Simulation summary

compound  symmetry  case  method  remark  result  experiment
titanium silicide (Ti2Si)  I4/mcm, no. 140  -  linear response in r²SCAN  -  electron-phonon coupling λ 0.23  -
TaGeSi  P3212, no. 153  -  r²SCAN  -  plasma energy in r2SCAN 3.68 eV; resistivity at 300 K of a square wire 8 nm wide in r2SCAN 49.1 μΩ cm; phonon-limited resistivity at 77 K by Ziman's formula in r2SCAN 6.42 μΩ cm; Drude lifetime of the electrons at 300 K in r2SCAN 7.7 fs; rise of the phonon-limited resistivity with temperature at 300 K 0.376 % per K; ratio of the highest to the lowest resistivity by direction in r2SCAN 1.48  -
MnP-type MoAs  Pnma  -  r²SCAN  -  density 8.72 g/cm³; energy above competing phases 44 meV/atom; cohesive energy 4.52 eV/atom; states at Fermi level 0.51 per eV per atom  -
ZnTi4N3  P63/mmc  -  r²SCAN, harmonic  -  top of the phonon spectrum by r2SCAN 616 cm⁻¹; lowest phonon among the waves that double the cell (negative if imaginary) by r2SCAN 32 cm⁻¹; ratio of the lowest phonon gap's upper edge to its lower (1 if there is no gap) by r2SCAN 1.32; harmonic heat capacity per volume at 298 K by r2SCAN 2.835 MJ/(m³·K)  -
Sc2B3C2  Cmmm  (111) surface  r²SCAN  -  work function 3.3 eV  -
zinc-blende GaP  -  -  HSE  -  calculated least direct gap 2.86 eV  smallest direct gap = 2.78 eV (zincblende, 300 K, at zone centre)
magnesium manganese oxide (Mg3MnO4)  I4/mmm, no. 139  -  r²SCAN+U  -  net moment 0.0 μB per atom  -
Na4MgInP3O12  R3c, no. 161  -  HSE  -  net moment 0.0 μB per atom  -
intermetallic Zr5Al3  I4/mcm, no. 140  -  r²SCAN, for the best-conducting or the mean polarisation  above a zero of ε1 at 2.06 eV that is too damped to count  energy of the lowest plasmon for the best-conducting or the mean polarisation 16.11 eV  -
NaCa3RuO6  R-3c  -  Boltzmann equation in r²SCAN  without scattering by spins  ratio of the best direction's lattice thermal conductivity to the worst's at 300 K by the Boltzmann equation in r2SCAN 1.26; lattice thermal conductivity in its worst direction at 300 K by the Boltzmann equation in r2SCAN 4.33 W/(m K); mean lattice thermal conductivity in r2SCAN at 300 K 4.71 W/(m K)  -
ordered In0.5Ga0.5F3  R-3, no. 148  -  r²SCAN+U  -  volume 13 Å³ per atom  -
potassium platinum selenide (K2PtSe2)  Immm, no. 71  -  HSE  -  calculated least direct gap 2.63 eV  -
silver copper zirconium telluride (AgCuZrTe3)  C2/m, no. 12  -  r²SCAN  -  electron-phonon coupling λ with 0.1 holes per atom in r2SCAN 0.30; logarithmic mean energy of the phonons that couple with 0.1 holes per atom in r2SCAN 8.7 meV; superconducting temperature by anisotropic theory with 0.1 holes per atom in r2SCAN 0.0 K; superconducting temperature with 0.1 holes per atom in r2SCAN 0.0 K  -
gallium iridium oxide (GaIrO4)  I41md, no. 109  -  r²SCAN  -  largest atomic moment 0.54 μB; magnetisation 0.00 T; size of the spin polarisation at Fermi level 0.00 %; lead of parallel spins over the best other order -22 meV per magnetic atom  -
PbGeS2  R3m  -  HSE  -  calculated band gap 0.7 eV  -
thallium yttrium telluride (TlY5Te5)  Cm, no. 8  -  r²SCAN  -  volume 32 Å³ per atom  -
Ba2GeTe4  Ama2, no. 40  -  HSE  -  net moment 0.0 μB per atom  -
intermetallic KAg3Al2  Cmcm, no. 63  -  r²SCAN  -  volume 22 Å³ per atom  -
Sr3AsP  P21/c  -  r²SCAN  -  shear modulus 21 GPa; Young's modulus 52 GPa  -
intermetallic LiTiGa6(111) surface  P4/mmm, no. 123  -  r²SCAN  -  work function 4.1 eV  -
Ta2Ni9Cu  C2/m  (100) surface, no spin  r²SCAN  -  work function 4.8 eV  -
Ga2Ge2O7  P21/c, no. 14  -  r²SCAN+rVV10  -  density 5.05 g/cm³; energy above competing phases 88 meV/atom; cohesive energy 4.99 eV/atom  -
sodium copper telluride (NaCu2Te2)  P-3m1, no. 164  -  LDA  -  volume 22 Å³ per atom  -
B6P  R-3m, no. 166  -  r²SCAN  -  shear modulus 203 GPa; Young's modulus 460 GPa  shear modulus = 205 GPa (polycrystal, derived from nanoindentation modulus and X-ray bulk modulus), Young's modulus = 454 GPa (polycrystal, nanoindentation)
ordered CdTe0.25Se0.25S0.5  I-42m, no. 121  -  Boltzmann equation in r²SCAN+rVV10  -  share of the lattice thermal conductivity that is tunnelling between modes at 300 K by the Boltzmann equation in r2SCAN 2.12 %; ratio of the best direction's lattice thermal conductivity to the worst's at 300 K by the Boltzmann equation in r2SCAN 1.12; lattice thermal conductivity in its worst direction at 300 K by the Boltzmann equation in r2SCAN 3.90 W/(m K); mean width of the phonons, as a share of their frequency, at 300 K by the Boltzmann equation in r2SCAN 2.15 %; mean lattice thermal conductivity at 300 K by the Boltzmann equation in r2SCAN 4.21 W/(m K)  -
double perovskite OsBa2LiO6  -  -  r²SCAN  -  net moment 0.1 μB per atom  -
RbAgHfTe3  P21/m  -  r²SCAN  -  shear modulus 10 GPa; Young's modulus 26 GPa  -
wadsleyite (Mg2SiO4)  Imma, no. 74  -  r²SCAN, of the electrons alone, at long wavelengths  -  birefringence 0.015; refractive index 1.695  refractive index = 1.702 (beta, mean index of birefringent phase); Mg2SiO4 (forsterite, Pnma): size of the birefringence = 0.035 (at 589 nm, gamma minus alpha)
lithium samarium selenide (LiSmSe2)  R-3m, no. 166  -  r²SCAN  -  density 5.40 g/cm³; energy above competing phases -25 meV/atom  -
intermetallic MgHfPd  P4/nmm, no. 129  -  r²SCAN  -  ratio of the second-greatest to the greatest of the three principal plasma energies 1; share of sunlight that a flat surface absorbs 41 %; transmittance of daylight through a film 10 nm thick 20 %; plasmonic quality −ε1/ε2 at 633 nm 0.00; reflectance at 633 nm 52 %; contrast of the reflectance between polarisations at 633 nm 11 points  -
intermetallic CaFe4Al8  I4/mmm, no. 139  -  r²SCAN  -  shear modulus 81 GPa; Young's modulus 192 GPa  -
Hf3TaAl2C2  P3m1  -  r²SCAN  -  volume 16 Å³ per atom  -